HSE06 run on hexagonal MnB2 in P6/mmm, #191, +2.4% uniaxial strain along [0001], other dimensions held finished: computed energy gap = 0.00 eV; vs observed: unstrained MnB2 (P6/mmm): band gap = 0 eV (a metal, no gap)
evGW@r²SCAN run on Ga2Te5 in Cmc21, -0.8% uniaxial strain along [100] finished: computed minimum direct energy gap = 1.636 eV; vs observed: Ga2Te5 (I4/m): smallest direct gap = 1.36 eV (film, optical absorption corrected for scattering)
PET-OMat-S (machine-learned potential) run on hexagonal Co6BGa2 in P-62m, #189 finished: second-order elastic constant C44 = 111.7 GPa, Poisson's ratio (Hill) = 0.339, polycrystalline P-wave velocity = 5.501 km/s, transverse wave speed c_T in a polycrystalline solid = 2.718 km/s, θ_D from elastic constants = 408.9 K
vdW-DF2 run on cubic NbCo2Si in Fm-3m, #225 finished: formation energy from the elements = -0.18 eV atom⁻¹
HISS run on monoclinic Ni2GaSnAl in P2/m, #10 finished: computed energy gap = 0.00 eV
r2SCAN run on CsKZn2Bi2 in P-3m1 finished: second-order elastic constant C44 = 10.67 GPa, Poisson's ratio (Hill) = 0.227, polycrystalline P-wave velocity = 2.753 km/s, transverse wave speed c_T in a polycrystalline solid = 1.637 km/s, θ_D from elastic constants = 162.9 K
PBEsol run on trigonal CoAu5In2Bi2 in P3m1, #156, at 1 GPa (remark: doubtful) finished: density of electronic states g(E) within roughly 0.2 eV on either side of the Fermi level = 0.476 states/eV per atom
RPA@r²SCAN run on trigonal TiCuB in P-3m1, #164 finished: formation energy from the elements = -0.43 eV atom⁻¹
PBEsol run on trigonal IrCo4Ni in P3m1, #156 finished: total magnetic moment per atom = 1.25 μB per atom
MACE-MPA-0 (machine-learned potential) run on Y3CoTe in P21/m, +4.5% shear strain between [010] and [100] finished: energy relative to the unstrained structure = 5.137 meV/atom, τ = 1.391 GPa
r2SCAN run on TiS2, sheet finished: VBM depth below vacuum = 6.10 eV
r2SCAN run on Pb5Se5Te in C2/m finished: density of electronic states g(E) within roughly 0.4 eV on either side of the Fermi level = 0.567 states/eV per atom
HSE06 run on monoclinic Sr2GeS3 in C2/c, #15 finished: theoretical density = 3.704 g cm⁻³, mean distance to the closest neighbouring atom = 2.741 Å, unit-cell parameter a = 13.11 Å, lattice constant b = 5.964 Å, cell length c = 8.318 Å, conventional unit cell angle β = 108.5 degrees
r2SCAN run on cubic Mg4Hf4Cu3AgAu4 in P-43m, #215, on the lattice of Mg4Hf4Cu3AgZn4 finished: mean distance to the closest neighbouring atom = 2.763 Å, average distance from the Au site to its 8 nearest neighbors = 2.786 Å
r2SCAN run on rhombohedral Ge4SnSTe4 in R-3m, #166, at 1 GPa finished: unit-cell parameter a = 4.172 Å, cell length c = 51.07 Å, theoretical density = 6.159 g cm⁻³, mean distance to the closest neighbouring atom = 2.919 Å, d_min(Te–first shell) = 2.958 Å, longest Te bond length in the first coordination shell = 3.115 Å
HSE12s run on tetragonal Ra2Sr2SiGe in P-4m2, #115 finished: mean atomic volume = 42.5 Å3/atom